DFT results

FeInMn7Nb3 (P3m1, #156); r²SCAN; largest sphere-integrated spin magnetisation 3.00 Bohr magnetons
CrInRh2 (I4/mmm, #139); r²SCAN; largest sphere-integrated spin magnetisation 3.06 Bohr magnetons
fluorite-type manganese(II) fluoride; r2SCAN+U; largest sphere-integrated spin magnetisation 4.40 Bohr magnetons [experimental value: MnF2 (rutile, P42/mnm): ordered moment 5 μB (for Mn)]
La4Si3Zn (Pmm2, #25); r²SCAN; largest sphere-integrated spin magnetisation 0.18 Bohr magnetons
CuO7Ra2Si2 (P-421m, #113); r2SCAN+U; largest sphere-integrated spin magnetisation 0.72 Bohr magnetons; splitting between spin-up and spin-down bands averaged over the top 1 eV of filled states 0.010 eV; average spin splitting within 1 eV above the conduction band minimum 0.00 eV; energy of the most stable non-altermagnetic spin configuration with respect to the most stable altermagnetic one 0.0 meV per magnetic atom
BaFeIrP2 (I-4m2, #119); r²SCAN; largest sphere-integrated spin magnetisation 2.25 Bohr magnetons
Cs2O4PuSr (P2/m, #10); r2SCAN+U; largest sphere-integrated spin magnetisation 3.56 Bohr magnetons
CrGeTe3 (Cmc21); r2SCAN+rVV10; largest sphere-integrated spin magnetisation 3.09 Bohr magnetons; splitting between spin-up and spin-down bands averaged over the top 1 eV of filled states 0.039 eV; average spin splitting within 1 eV above the conduction band minimum 0.040 eV; maximum spin polarisation of the current 6 %; energy of the most stable non-altermagnetic spin configuration with respect to the most stable altermagnetic one 0.4 meV per magnetic atom [experimental value: CrGeTe3 (layered van der Waals crystal, ferromagnetic, R-3): ordered moment 3 μB (single crystal, for Cr, 10 K, magnetization)]
CrMnTi (Amm2, #38); r²SCAN; largest sphere-integrated spin magnetisation 2.54 Bohr magnetons
Cr3NiRh4 (I4/mmm); r²SCAN; largest sphere-integrated spin magnetisation 2.77 Bohr magnetons
MnPt2Zn8 (Immm, #71); r²SCAN; largest sphere-integrated spin magnetisation 3.64 Bohr magnetons
NiMn3Sn2(PO4)6 (P1); r2SCAN+U; largest sphere-integrated spin magnetisation 4.05 Bohr magnetons